Calculated properties

formula	symmetry	case	theory	computed energy gap [eV]	experiment
intermetallic Ca2PdGa3	#69	-	r2SCAN	0.0	-
germanium-III	-	-1.5% (100) biaxial strain	HSE06	1.1	-
intermetallic Re4Fe2PtNi3	#99	-	rMS-RPBEl	0.0	-
intermetallic Y2Hf3NbRh6	#107	-	PBEsol	0.0	-
Sc2GeTe4	#119	-	HSE06	0.8	-
FeSi-type PtAl	-	+1.5% strain applied along the [110] axis	r2SCAN	0.0	unstrained PtAl (cubic chiral B20 (FeSi type), P213): band gap = 0 eV (metallic, no gap)
In7GaSe4S4	#156	+1.5% strain applied along the [0001] axis	CAM-B3LYP	3.9	-
Cs2KRbMg2Cd2Sb4	#42	+2.4% strain along the [100] axis, no transverse cell relaxation	LAK	0.5	-
Hg2Be3SSe4	#160	-	HSE06	1.0	-
CTe2 (carbon ditelluride)	#62	-	DD-RSH-CAM	1.7	-
tantalum molybdenum selenide (TaMo2Se6)	#8	-	r2SCAN+D3(BJ)	0.0	-
WSBr4	P-1	-	DD-r2SCANH	2.9	-
Cu2ZnSiS3Te	#38	Cm chemical order, 42% hetero-pairs	HSE06	1.8	-
nickel thallium selenide (Ni2TlSe2)	#139	-	PBEsol	0.0	band gap = 0 eV (metallic, no gap)
monoclinic yttrium oxide	#12	-	HSE06	5.6	Y2O3 (Ia-3): band gap = 5.8 eV
intermetallic HfTiZr4In4	#83	-	HISS	0.0	-